DFT results

chalcopyrite zinc germanium phosphide | PBE | computed band gap E$_{g}$ 1.1 eV; vs experimental value: band gap = 2.1 eV (chalcopyrite)
cotunnite-type calcium hydride in Pnma, orthorhombic, (010)-oriented surface, 7.1 Å thin film | r²SCAN+D3(BJ) | computed band gap E$_{g}$ 3.6 eV
CdTeMoO6 in P-421m, sheet, 1 layer | HSE06@PBE | computed band gap E$_{g}$ 4.6 eV; vs experimental value: bulk CdTeMoO6 (tetragonal, P-421m): band gap = 3.59 eV
vanadium dioxide, (100) slab, ca. 9 Å thick, outermost oxygen exchanged for selenium | PBE+U | computed band gap E$_{g}$ 0.0 eV
trigonal Al$_{2}$NP in P3m1, trigonal, (11-20)-oriented surface, 6.9 Å thin film | r2SCAN | computed band gap E$_{g}$ 2.0 eV
monoclinic SnSiGeN$_{4}$ in Pm, monoclinic | r²SCAN+SOC | computed band gap E$_{g}$ 2.2 eV
ZnPt, (001) slab, ca. 7 Å thick, outermost platinum exchanged for cadmium | PBE | computed band gap E$_{g}$ 0.0 eV
monoclinic cadmium metasilicate in Cm, monoclinic | revPBE (remark: doubtful: it relaxed to a cell whose proportions differ from the given one's by over 8%) | computed band gap E$_{g}$ 0.8 eV; vs experimental value: CdSiO3 (P21/c): band gap = 5.1 eV (powder, 10 K, synchrotron UV-VUV luminescence excitation edge)
alpha-lead(II) oxide in P4/nmm, tetragonal, isolated sheet, 3 monolayers | r2SCAN | computed band gap E$_{g}$ 2.0 eV; vs experimental value: bulk PbO (P4/nmm): band gap = 1.94 eV (300 K, optical absorption)
3R-MoSSe in R3m, rhombohedral, isolated sheet, 1-layer slab | PBE+D3(BJ) | computed band gap E$_{g}$ 1.7 eV; vs experimental value: MoSSe (Janus 1H monolayer, P3m1): optical gap = 1.75 eV (monolayer, 77 K, photoluminescence)
fluorite cadmium fluoride, (111)-oriented surface, 9.5 Å thin film | HSE06@PBE | computed band gap E$_{g}$ 5.1 eV; vs experimental value: bulk CdF2 (cubic fluorite, Fm-3m): band gap = 8.0 eV
monoclinic Y$_{4}$Bi$_{2}$NbSbO$_{14}$ in C2/m, monoclinic | HSE06@PBE | computed band gap E$_{g}$ 3.3 eV
cubic CsKSnCl$_{6}$ in F-43m, cubic, (110)-oriented surface, 7.4 Å thin film | HSE06@PBE | computed band gap E$_{g}$ 4.1 eV
Ga3Al2P4As in Imm2, (100) surface, 3.9 Å film | HSE06@PBE | computed band gap E$_{g}$ 2.7 eV
tetragonal RuCuAl$_{4}$ in P4/nmm, tetragonal, (100)-oriented surface, 4.1 Å thin film | WC | computed band gap E$_{g}$ 0.0 eV
tetragonal Au$_{4}$Pd$_{2}$InBi in P4/mmm, tetragonal | LDA | computed band gap E$_{g}$ 0.0 eV